First-principles data

A vanadium dopant on a molybdenum site in tantalum molybdenum sulfide (TaMoS4) in P-6m2 (substitution level 1/4) was studied in PBE+D3(BJ), where its substitution energy equals 0.19 eV.
3R-MoS2 in R3m was studied in PET-OMat-S+D3(BJ) (machine-learned potential), where its V/N equals 17.5 A^3/atom. As measured, it has a volume of 17.61 Å³/atom (diffraction).
Within HSEsol, a (110)-oriented film of stannic oxide (thickness ~7 Å, Hf replacing the outermost Sn atoms) is found to have an EA of 4.17 eV.
A sheet of TiCrCl6 in R3 (1 layer) was studied in rev-vdW-DF2, where its enthalpy of formation equals -1.46 eV atom⁻¹.
The (11-20) surface of CdZn4Se5 in R3m (6.1 Å film) was studied in DFT (PBEsol), where its mean nearest-neighbour (NN) spacing equals 2.419 Å, its slab thickness d between the centres of the outermost atoms equals 4.731 Å and its shortest interatomic contact equals 2.379 Å.
the Ti-Ta-Re compound TiTaRe2 in Fm-3m was studied in PET-MAD-S 1.6 (machine-learned potential), where its V/N equals 15.7 A^3/atom.
Within DFT (PBEsol), C substituting for N (site 8 of 8) in Si5GeN8 in Cc (1 in 16) is found to have a net spin magnetization integrated over the cell of 0.999 Bohr magnetons and a maximum atom-resolved spin moment of 0.353 Bohr magnetons.
A neutral native tantalum interstitial in lanthanum lutetium tantalum oxide (LaLuTa2O8) in C2 (24-atom supercell) was studied in LAK, where its net spin magnetization integrated over the cell equals 1 Bohr magnetons and its maximum atom-resolved spin moment equals 0.295 Bohr magnetons.
Within PBEsol+D3(BJ), the (11-20) face of wurtzite gallium(III) phosphide in P63mc (d_slab = 7.8 Å) (remark: doubtful: it includes the strain energy of another functional's geometry) is found to have a surface energy σ of 1.06 J m⁻². In the lab, GaP (F-43m) shows a surface energy of 2.6 J/m² (single crystal, (100) face, indentation bend fracture).
The (11-20) surface of MgZnO2 in P3m1 (9.9 Å film) was studied in DFT (PBE), where its mean nearest-neighbour (NN) spacing equals 1.948 Å, its slab thickness d between the centres of the outermost atoms equals 8.321 Å and its shortest interatomic contact equals 1.885 Å.
Within HSE06@PBE, Ga substituting for Al (site 2 of 2) in Al2AsSb in P2 (1 in 12) is found to have a computed width of the largest electronic gap close to EF of 1.624 eV and a computed energy gap between occupied and unoccupied states of 1.624 eV.
Within r2SCAN meta-GGA, scandium nickel silicide (ScNi2Si2) in I4/mmm is found to have a density of states N(E) averaged over approximately EF ± 0.2 eV of 0.657 states/eV per atom.
A neutral Co-on-As antisite in CoAs in Pnma (32-atom cell, As-rich) was studied in MACE-MPA-0 (machine-learned potential), where its formation enthalpy equals 2.48 eV.
B2 LiMg was studied in DFT (PBEsol), where its enthalpy of formation equals -0.07 eV atom⁻¹.
Within DFT (PBEsol), Al8In2P5Sb2As3 in Cm is found to have a hole effective mass (harmonic mean over directions) of 0.317 m0 and an enthalpy of mixing ΔH_mix from the Cm end members In2Al8P5Sb5 and In2Al8P5As5 of 8.095 meV/atom.
Within DFT (PBE), copper bismuth oxide (CuBiO3) in R-3c is found to have an enthalpy of formation of -0.70 eV atom⁻¹.
the Ti-Cu-Al compound Ti3Cu2Al in Pmmn was studied in PET-OMat-S (machine-learned potential), where its enthalpy of formation equals -0.20 eV atom⁻¹.
Within DFT-LDA, the (1 0 0) face of MnP-type nickel monosilicide in Pnma (d_slab = 5.1 Å) is found to have a work function φ of 4.96 eV. Measurements on NiSi (Pnma) find a work function of 4.82 eV.
Within LDA+SOC, α-stannous oxide in P4/nmm is found to have a density of states N(E) averaged over approximately EF ± 0.4 eV of 0.054 states/eV per atom.
Within r2SCAN meta-GGA, hafnium zirconium platinum germanide (HfZr3Pt4Ge4) in P-43m (remark: doubtful: it includes the strain energy of another functional's geometry) is found to have an enthalpy of formation of -1.12 eV atom⁻¹.
Within DFT (PBE), the (1 1 0) face of V3Ta2CN4 in I4/mmm (d_slab = 8.4 Å) (remark: doubtful: it includes the strain energy of another functional's geometry) is found to have a surface energy σ of 1.03 J m⁻².
The (11-20) face of elemental silver in R-3m (d_slab = 4.3 Å) was studied in DFT (PBEsol) (remark: doubtful), where its work function φ equals 4.42 eV. As measured, Ag (phase not stated) has a work function of 4.3 eV (in vacuum).
the K-Ag-Au-Bi compound K4AgAuBi2 in C2/m was studied in DFT (PBE), where its computed E_gap equals 0.80 eV.
The (0 0 1) face of nickel tin antimonide (Ni3Sn2Sb2) in C2/m (d_slab = 15.3 Å) was studied in DFT (PBEsol), where its surface energy σ equals 0.87 J m⁻².
Within DFT (PBEsol), a sulfur dopant on a phosphorus site (next to 1 Ge, 2 Mg and 1 Zn) in ZnMg2Si2GeP6 in Cm (dopant: S, 5.56%) is found to have a density of states N(E) averaged over approximately EF ± 0.4 eV of 0.226 states/eV per atom.
The (11-20) face of molybdenum phosphide in P-6m2 (d_slab = 6.4 Å) was studied in DFT (PBEsol), where its work function φ equals 4.61 eV.
Within HSEsol, Te substituting for P (site 1 of 2) in Al3AsP2 in P3m1 (1 in 18) (remark: doubtful) is found to have a net spin magnetization integrated over the cell of 1 Bohr magnetons.
The (001) surface of CoAl2 in I4/mmm (16.6 Å film) was studied in WC (remark: doubtful: it includes the strain energy of another functional's geometry), where its surface energy σ equals 1.78 J m⁻².
Within DFT (PBE), t-hafnia (biaxially strained by -3% in the (001) plane) is found to have a lattice parameter a of 3.481 Å and a lattice parameter c of 5.342 Å.
The (1 0 0) face of Ru-Ir compound RuIr in C2/m (d_slab = 8.8 Å) was studied in DFT (PBEsol), where its density of states N(E) averaged over approximately EF ± 0.2 eV equals 1.212 states/eV per atom.
SnGe2N4 in Pm was studied in r2SCAN meta-GGA, where its direction-averaged optical dielectric constant equals 5.325 and its zero-frequency electronic refractive index (directional average) equals 2.308.
Within SevenNet-0+D3(BJ) (machine-learned potential), P substituting for Te (site 1 of 4) in WMoS2Te2 in P3m1 (1 in 12) is found to have a substitution energy of -0.15 eV.